- Ru2CO (I41/amd, #141): HISS (remark: doubtful: it relaxed to a cell whose proportions differ from the given one's by over 8%; without LO-TO splitting) highest zone-center phonon 721 cm⁻¹
- BaCdSn (P63/mmc, #194): PBEsol+SOC density of states within about 0.2 eV of the Fermi level 0.225 states/eV per atom
- K3Co2BiO6 (C2/m, #12): SevenNet-l3i5 (machine-learned potential) (remark: not the ground state) volume 14 Å³ per atom
- ordered Ba0.5Ca1.5La (P4/mmm, #123): HSE12s theoretical band gap 0.0 eV
- ordered Cs0.5Rb0.5LiSnS2 (Cm, #8): GGA-PBEsol bulk modulus 17 GPa
- BSi2Bi (I-42d, #122): GGA-PBEsol lowest optical phonon at the zone centre (negative if imaginary) 75.59 cm⁻¹
- K2ThSnSeS3 (Pm, #6): HSE theoretical smallest direct gap 2.190 eV
- La2Au3Ag (Pmm2, #25), on the lattice of La2Au3Cu: r²SCAN density of states within about 0.2 eV of the Fermi level 0.678 states/eV per atom, Drude plasma energy (mean over directions) 4.804 eV, resistivity times mean free path, ρλ (mean over directions) 13.00 10⁻¹⁶ Ω m²
- NaCa2PO (P4/mmm, #123): DFT-LDA shear modulus (Hill average) 55.64 GPa, Young's modulus (Hill average) 132.8 GPa, elastic constant C11 161.8 GPa, elastic constant C12 41.46 GPa, elastic constant C13 20.44 GPa
- Hf3Pt2SSe9 (P3m1, #156), +1% uniaxial strain along [1-100], other dimensions held: RS-DDH+SOC theoretical band gap 0.6 eV
- 9R perovskite BaSiO3, -3% uniaxial strain along [1-100]: PET-MAD-S 1.6 (machine-learned potential) energy relative to the unstrained cell 8.287 meV/atom, uniaxial stress, positive in tension -7.602 GPa
- Pt3Cu5 (R-3m, #166): r²SCAN phonon-limited resistivity at 300 K 8 μΩ cm
- Y2Sc3N5 (C2/m): HSE lowest optical phonon at the zone centre (negative if imaginary) 143.4 cm⁻¹
- SrCo2In2 (I4/mmm, #139): HSE volume 20 Å³ per atom
- 1T-TaS2 (P-3m1, #164), +3.6% uniaxial strain along [11-20]: r²SCAN+D3(BJ) volume 20 Å³ per atom; vs observed: unstrained TaS2 (Fmm2): volume 35.06 Å³/atom (diffraction)
- In2Ga2PAs3 (R3m): r²SCAN (remark: without LO-TO splitting) highest zone-center phonon 328 cm⁻¹